Sn2Cu (#139), on the lattice of AgSn2
functional: PBE
density of states within about 0.2 eV of the Fermi energy: 0.406 states/eV per atom
mean Fermi velocity ⟨v_F⟩: 8.522 10⁵ m/s

Ru2TaTi (#123), +1% uniaxial strain along [001]
functional: SCAN
density of states within about 0.2 eV of the Fermi energy: 0.725 states/eV per atom
mean Fermi velocity ⟨v_F⟩: 3.398 10⁵ m/s
strain energy per atom: -0.534 meV/atom
uniaxial stress (tension positive): 1.524 GPa

Hf2TaSe6 (P-3m1), on the lattice of Hf2VSe6
functional: vdW-DF
density of states within about 0.2 eV of the Fermi energy: 0.317 states/eV per atom

GaInPSb (#8)
functional: r²SCAN+rVV10
remark: doubtful
density of states within about 0.2 eV of the Fermi energy: 0.039 states/eV per atom

V2Cl (#21)
functional: revPBE
density of states within about 0.2 eV of the Fermi energy: 1.008 states/eV per atom
mean Fermi velocity ⟨v_F⟩: 2.313 10⁵ m/s

ZrNbF6 (Fm-3m), +3% biaxial strain in the (001) plane, other dimensions held
functional: PBEsol
density of states within about 0.2 eV of the Fermi energy: 1.091 states/eV per atom
strain energy per atom: 23.94 meV/atom
⟨σ_∥⟩ (tension positive): 7.114 GPa

Al2Ga2N3As (#6), +2% uniaxial strain along [100], other dimensions held
functional: PBEsol
density of states within about 0.2 eV of the Fermi energy: 0.068 states/eV per atom
strain energy per atom: 4.044 meV/atom
uniaxial stress (tension positive): 4.884 GPa

Mo2VS4Se2, sheet
functional: PBEsol
density of states within about 0.2 eV of the Fermi energy: 0.508 states/eV per atom

InAl2As3 (P3m1)
functional: LDA
remark: doubtful
density of states within about 0.2 eV of the Fermi energy: 0.372 states/eV per atom

BiAlRh4Zr2 (#166)
functional: PBE
density of states within about 0.2 eV of the Fermi energy: 0.405 states/eV per atom

Pb5Ge3Si2 (#8), on the lattice of Sn5Ge3Si2
functional: PBE
density of states within about 0.2 eV of the Fermi energy: 0.118 states/eV per atom

Mo5Ta (#65), +2% biaxial strain in the (001) plane, other dimensions held
functional: vdW-DF-cx
remark: doubtful: the average over energy may be far from the value at the Fermi level itself, and can even change the other way
density of states within about 0.2 eV of the Fermi energy: 0.554 states/eV per atom

InGa3N2As2 (Pm), +0.5% uniaxial strain along [010]
functional: WC
density of states within about 0.2 eV of the Fermi energy: 0.123 states/eV per atom
strain energy per atom: 0.159 meV/atom
uniaxial stress (tension positive): 0.506 GPa

PdTe2 (#164), +2% biaxial strain in the (0001) plane, other dimensions held
functional: LDA
density of states within about 0.2 eV of the Fermi energy: 0.498 states/eV per atom

WZrHfC (#187), -3% uniaxial strain along [0001]
functional: TPSS
density of states within about 0.2 eV of the Fermi energy: 0.862 states/eV per atom

SnZnN2 (#187)
functional: r²SCAN+rVV10
density of states within about 0.2 eV of the Fermi energy: 0.189 states/eV per atom

Ag3Pd3Mn2 (#107), +1.5% uniaxial strain along [001]
functional: PBE
density of states within about 0.2 eV of the Fermi energy: 0.344 states/eV per atom
spin polarization near the Fermi level: -7.62 %
maximum local spin moment: 4.020 μ_B
strain energy per atom: 0.802 meV/atom
uniaxial stress (tension positive): 1.329 GPa

NbTa3HfC5 (#44), +1.5% biaxial strain in the (001) plane
functional: RPBE
density of states within about 0.2 eV of the Fermi energy: 0.293 states/eV per atom

MoReO6 (#123)
functional: PBE
density of states within about 0.2 eV of the Fermi energy: 0.165 states/eV per atom

Co (#225)
functional: LDA
density of states within about 0.2 eV of the Fermi energy: 1.101 states/eV per atom
mean Fermi velocity ⟨v_F⟩: 3.855 10⁵ m/s
spin polarization near the Fermi level: -72.50 %
maximum local spin moment: 1.650 μ_B
experimental value: Co (cubic close-packed (fcc), nanocrystalline, Fm-3m): ordered moment = 1.8 μB (film, 21.6 nm, for Co, 300 K, SQUID magnetometry)

Ni4GeSi3 (#146), -1.5% biaxial strain in the (10-10) plane
functional: LDA
density of states within about 0.2 eV of the Fermi energy: 0.352 states/eV per atom

GeSi4C4Sn (#156), +0.75% biaxial strain in the (0001) plane
functional: rev-vdW-DF2
remark: doubtful
density of states within about 0.2 eV of the Fermi energy: 0.196 states/eV per atom

TiNbSiGe (#6)
functional: LDA
density of states within about 0.2 eV of the Fermi energy: 0.558 states/eV per atom

PtNi3Si4 (#6), -2.4% uniaxial strain along [001]
functional: PBEsol
density of states within about 0.2 eV of the Fermi energy: 0.249 states/eV per atom
strain energy per atom: 3.569 meV/atom
uniaxial stress (tension positive): -4.035 GPa

IrMnTi2 (#123), on the lattice of Ti2MnCo
functional: PBEsol
density of states within about 0.2 eV of the Fermi energy: 0.211 states/eV per atom
mean Fermi velocity ⟨v_F⟩: 4.192 10⁵ m/s

AsGaSe2Te (R3m)
functional: optB88-vdW
density of states within about 0.2 eV of the Fermi energy: 0.096 states/eV per atom

SnCuAg2 (#156)
functional: PBE+rVV10L
density of states within about 0.2 eV of the Fermi energy: 0.345 states/eV per atom

Co2Mn (#164)
functional: PBEsol
density of states within about 0.2 eV of the Fermi energy: 1.560 states/eV per atom
mean Fermi velocity ⟨v_F⟩: 2.830 10⁵ m/s

NiFe (Pm-3m)
functional: PBE
density of states within about 0.2 eV of the Fermi energy: 1.572 states/eV per atom
mean Fermi velocity ⟨v_F⟩: 2.457 10⁵ m/s
spin polarization near the Fermi level: -81.53 %
maximum local spin moment: 2.791 μ_B
E − E(CuPt-type): 76.69 meV/atom
experimental value: NiFe (alloy, Fm-3m): ordered moment = 2.6 μB (for Fe, neutron diffuse scattering)

ZrRuSi (P-62m)
functional: PBEsol
density of states within about 0.2 eV of the Fermi energy: 0.464 states/eV per atom

SnGaRu6 (#187)
functional: r2SCAN
density of states within about 0.2 eV of the Fermi energy: 0.914 states/eV per atom
spin polarization near the Fermi level: -15.50 %
maximum local spin moment: 0.748 μ_B

SiGe7 (Cm), at 2 GPa
functional: PBE
density of states within about 0.2 eV of the Fermi energy: 0.022 states/eV per atom